DFT results

Within optB88-vdW, tetragonal In₃O₄I [P4/mmm, #123] (constrained to the Bi₃O₄I lattice) is found to have a density of states within about 0.2 eV of the Fermi level of 0.144 states/eV per atom.

In the lab, KN3 (I4/mcm) shows a formation enthalpy of 1.381 kJ/mol (thermochemical measurement). tetragonal KN₃ [P4/mmm, #123] was studied in WC, where its formation energy equals -0.17 eV per atom.

Within HISS, rhombohedral ordered In₀.₇₅Ga₀.₂₅As₀.₇₅Sb₀.₂₅ [R3m, #160] is found to have a theoretical smallest direct gap of 0.737 eV and a hole mass (harmonic mean over directions) of 0.111 m_e.

Within hybrid DFT (HSE06), orthorhombic V₂NiSi₂ [Immm, #71] is found to have a theoretical band gap of 0.00 eV.

rhombohedral B₂PSb [R3m, #160] (biaxially strained by +3% in the (0001) plane) was studied in hybrid DFT (HSE06), where its theoretical smallest direct gap equals 1.752 eV.

Within HLE17, CuAl3P2Se2 [P-4m2] is found to have a theoretical smallest direct gap of 2.064 eV.

Within DFT (r2SCAN), GeCO2Cl [C2/m] is found to have a volume of 18.1 Å³ per atom.

hexagonal ScTa₃Zr₂ [P-62m, #189] (constrained to the ScHf₃Zr₂ lattice) was studied in DFT (LDA), where its density of states within about 0.2 eV of the Fermi level equals 1.392 states/eV per atom.

Within SevenNet-0 (machine-learned potential), C15 ZrCo2 [Fd-3m] (-1.6% uniaxial strain along [001]) is found to have an energy relative to the unstrained cell of 1.186 meV/atom and a uniaxial stress, positive in tension of -1.738 GPa.

ZnCoP2O7 [P1] was studied in SevenNet-l3i5 (machine-learned potential) (remark: without LO-TO splitting), where its highest zone-center phonon equals 1072 cm⁻¹.

Within DFT (PBEsol), monoclinic Th₄N₄ClF₃ [Cm, #8] is found to have a transverse speed of sound in a polycrystal of 2.004 km/s and an elastic Debye temperature of 252.7 K.

orthorhombic MoCuAl [Fmmm, #69] (constrained to the RuCuAl lattice) was studied in DFT (PBEsol), where its density of states within about 0.2 eV of the Fermi level equals 0.502 states/eV per atom, its Drude plasma energy (mean over directions) equals 3.927 eV and its resistivity times mean free path, ρλ (mean over directions) equals 14.64 10⁻¹⁶ Ω m².

monoclinic K₃La₃S₃Te₂Se [Cm, #8] was studied in hybrid DFT (HSE06) (remark: doubtful: it includes the strain energy of another functional's geometry), where its energy of mixing from KLaSSe and KLaSTe in the R3m structure equals 3.707 meV/atom.

Ti2PtPdIn2 [P-6m2] was studied in DFT (PBEsol), where its elastic constant C33 equals 222.4 GPa, its elastic constant C44 equals 19.36 GPa, its Drude plasma energy (mean over directions) equals 4.572 eV, its Drude plasma energy (in the basal plane) equals 3.004 eV, its Drude plasma energy (along c) equals 6.683 eV and its resistivity times mean free path, ρλ (mean over directions) equals 10.88 10⁻¹⁶ Ω m².

Within DFT (LDA), trigonal Sn₂GeSSe₅ [P3m1, #156] ([11-20]–[1-100] shear strain: +3.6%) is found to have a lowest optical phonon at the zone centre (negative if imaginary) of 19.71 cm⁻¹.

Within DFT (PBEsol), hexagonal HfNiGe [P6₃mc, #186] is found to have a resistivity times mean free path, ρλ (in the basal plane) of 40.53 10⁻¹⁶ Ω m², a resistivity times mean free path, ρλ (along c) of 44.23 10⁻¹⁶ Ω m², a Poisson's ratio (Hill average) of 0.258, a longitudinal speed of sound in a polycrystal of 5.037 km/s, a transverse speed of sound in a polycrystal of 2.876 km/s and an elastic Debye temperature of 384.0 K.